Calculations on a neutral O interstitial in AgCu6In [P-6m2] (24-atom cell) with HSE06 yield a N(E) within ~0.4 eV of E_F of 0.204 states/eV per atom.

With HSE06+D3, we obtain for Hf2TeSeH2I2 [Pm] a cell volume per atom of 21.6 A^3/atom.

Calculations on Ta_Ti in Ti3Rh2In3 [P-62m] (sublattice concentration 1/9) with HSE06 yield an energy of substitution of 1.02 eV.

Measurements on Ta5Sb4 (I4/m) find a = 10.236, c = 3.542 Å (293 K, diffraction). With r²SCAN, we obtain for Ta5Sb4 [I4/m] a lattice constant a of 10.31 Å and a unit-cell parameter c of 3.567 Å.

With r²SCAN, we obtain for the (100) NaBeP surface [P4/nmm] (thickness t = 9.4 Å) a surface energy σ of 0.62 J/m².

Calculations on Mn_Co (next to 5 Si and 3 V) in VCo2Si3 [R3m] (sublattice concentration 1/8) with AM05 (remark: doubtful: it includes the strain energy of another functional's geometry) yield an energy of substitution of 1.27 eV.

With GGA-PBEsol, we obtain for the (110) MgSc2Pd3 surface [P4/mmm] (thickness t = 9.3 Å) a N(E) within ~0.2 eV of E_F of 0.527 states/eV per atom.

Calculations on C substituting for Sn (site 2 of 3) in Sn3Ge12Si [P3m1] (1 in 9) with LDA yield a computed energy of the lowest unoccupied state relative to the highest occupied state of 0.000 eV.

With r2SCAN+SOC, we obtain for the (11-20) surface of LaMnSbO6 [P312] (5.1 Å film) a largest atomic spin magnetic moment of 2.672 μ_B and a highest atom-resolved orbital moment m_L in absolute value of 0.021 μ_B.

Calculations on the (111) Ni6BSn2 surface [Fm-3m] (thickness t = 8.7 Å) with MACE-MPA-0 (machine-learned potential) yield a surface energy σ of 1.32 J/m².

Calculations on CaCo2B2N [I4/mmm] with GGA-PBEsol yield an elastic stiffness c13 of 130.8 GPa, an elastic stiffness c33 of 378.3 GPa, an elastic stiffness c44 of 90.61 GPa, a largest atomic spin magnetic moment of 0.216 μ_B, a polycrystalline Poisson's ratio ν (Hill average) of 0.306 and a polycrystalline longitudinal sound velocity of 7.707 km/s.

Calculations on the (110) surface of ScZrNi2 [Fm-3m] (8.9 Å film) with r²SCAN yield a computed band-gap energy of 0.00 eV.

With r²SCAN, we obtain for K3TaNb2O9 [Pm] a lattice constant a of 4.027 Å, a lattice parameter b of 3.976 Å and a unit-cell parameter c of 12.08 Å.

With r²SCAN, we obtain for the (100) Y5InTe4 surface [I4/m] (thickness t = 9.6 Å) an E_vac − E_F of 3.05 eV.

Calculations on LuBiO4 [P2_1/c] with r²SCAN yield a conduction-band effective mass of 0.32 m_e.

With SevenNet-0 (machine-learned potential), we obtain for Li_Al in rhombohedral perovskite BiAlO3 (sublattice concentration 1/8) an energy of substitution of 4.71 eV.

With GGA-PBEsol, we obtain for the (010) PbBiO2F surface [P2_1/m] (thickness t = 7.7 Å) an electron affinity (EA) of 2.19 eV.

Calculations on Au_Ti in corundum-type Ti2O3 [R-3c] (doped with 6.25% gold) with r²SCAN yield a lattice constant a of 5.115 Å, a unit-cell parameter c of 13.86 Å, a mean distance between the dopant and its 6 nearest neighbours of 2.482 Å and a lattice volume change on a per-atom basis of 1.460 %.

Calculations on InGa2AlSe6 [C2/c] with r²SCAN yield a conduction-band effective mass of 0.11 m_e.

Calculations on LiRaFeF6 [P312] with GGA-PBEsol (remark: doubtful) yield a directionally averaged hole effective mass (harmonic mean) of 5.864 m_e.

With PBEsol+DMFT, we obtain for the (001) CoPd2 surface [Immm] (thickness t = 12.1 Å) a largest persistent d-electron local moment in the paramagnet of 1.930 μ_B and an instantaneous d-shell moment (maximum over sites) of 2.019 μ_B.

Calculations on the (001) FeNb2O6 surface [C2/m] (thickness t = 11.9 Å) with r²SCAN yield a surface energy σ of 1.06 J/m².

With HISS, we obtain for the (001) ScBiO4 surface [P2/c] (thickness t = 10.6 Å) (remark: doubtful: it includes the strain energy of another functional's geometry) a surface energy σ of 1.42 J/m².

Calculations on RbO2 [C2/c] with GGA-PBEsol yield a N(E) within ~0.2 eV of E_F of 1.623 states/eV per atom.